* GaCl2I (space group C2/m): CAM-B3LYP calculated band gap 6.81 eV
* ZnCdSSe (space group Cm), ε$_{biax}$ = +0.5% in the (001) plane: DFT-PBEsol calculated band gap 1.02 eV [expt.: Cd0.5Zn0.5S0.5Se0.5 (wurtzite, P63mc): band gap 2.45 eV (film, 300 K, optical transmission)]